DFT results

With GGA-PBE, we obtain for MgZn3O4 (I-42m) a cell volume per atom of 12.3 Å^3/atom.
With GGA-PBEsol, we obtain for Nb4CN3 (Imm2) a cell volume per atom of 10.8 Å^3/atom.
Calculations on NbHfPb2O6 (P4mm) with MACE-MPA-0 (machine-learned potential) yield a cell volume per atom of 14.5 Å^3/atom.
Calculations on Sn2RbCsCl6 (P4/mmm) with DFT-LDA yield a cell volume per atom of 32.0 Å^3/atom.
With GGA-PBEsol, we obtain for SnFe6LiGe3 (R3m) a cell volume per atom of 13.0 Å^3/atom.
With PET-OMat-S (machine-learned potential), we obtain for RuNiSi4 (R-3m) (at 1.5 GPa) a cell volume per atom of 14.2 Å^3/atom.
Calculations on CuPd3 (Cmmm) ((001) plane strained biaxially by +0.8%) with PET-OMAD-S (machine-learned potential) yield a cell volume per atom of 14.0 Å^3/atom.
Calculations on ordered Si0.5Ge2.5N4 (Pm) with DFT-LDA yield a cell volume per atom of 11.6 Å^3/atom.
With DFT-LDA, we obtain for HgSnSTe (R3m) a cell volume per atom of 31.9 Å^3/atom.
With GGA-PBE, we obtain for zinc-blende Si0.5Ge0.5 a cell volume per atom of 22.1 Å^3/atom.
Calculations on NbP (I41md) (at 5 GPa) with optB88-vdW yield a cell volume per atom of 15.8 Å^3/atom.
With GFN1-xTB (tight binding), we obtain for ordered Si0.625Ge0.375 (P-43m) ((110) plane strained biaxially by -1%) a cell volume per atom of 22.5 Å^3/atom.
With PET-MAD-S 1.6 (machine-learned potential), we obtain for TiZr2C3 (P-3m1) a cell volume per atom of 12.2 Å^3/atom.
Calculations on Rh (Fm-3m) with GGA-PBE yield a cell volume per atom of 14.1 Å^3/atom. Experiment gives it a volume of 13.75 Å³/atom (diffraction).
Calculations on NiPd2PtGe4 (Pm) ((001) plane strained biaxially by +0.5%) with PET-OMat-S (machine-learned potential) yield a cell volume per atom of 16.1 Å^3/atom.
Calculations on hexagonal-diamond Ge (P63/mmc) (+0.75% biaxial strain in the (0001) plane) with r²SCAN yield a cell volume per atom of 23.2 Å^3/atom. When unstrained Ge (Fd-3m) is measured, the volume is 22.63 Å³/atom (diffraction).
Calculations on hcp Sc (P63/mmc) (at 1.5 GPa) with MACE-MPA-0 (machine-learned potential) yield a cell volume per atom of 23.4 Å^3/atom. Experiment gives Sc (P63/mmc) at ambient pressure a volume of 25.00 Å³/atom (diffraction).
Calculations on In6PAs4Sb (Pm) ((001) plane strained biaxially by +2%) with GGA-PBE yield a cell volume per atom of 31.0 Å^3/atom.
With DFT-LDA, we obtain for wurtzite GaP a cell volume per atom of 19.7 Å^3/atom. Experimentally, GaP (F-43m) has a volume of 20.24 Å³/atom (diffraction).
Calculations on NiMnCoFe (Pmmm) (+1% [100] uniaxial strain) with PET-OMat-S (machine-learned potential) yield a cell volume per atom of 10.9 Å^3/atom.
Calculations on AlBN2 (P3m1) with GGA-PBE yield a cell volume per atom of 8.4 Å^3/atom.
With MACE-MPA-0 (machine-learned potential), we obtain for In2Ba2O5 (Ima2) a cell volume per atom of 17.8 Å^3/atom. In experiments on it, the volume is 16.97 Å³/atom (diffraction).
Calculations on TiWO5 (Pmn21) with GGA-PBE yield a cell volume per atom of 13.4 Å^3/atom.
Calculations on Mn5Cu4As4 (C2/m) with GGA-PBE yield a cell volume per atom of 14.1 Å^3/atom.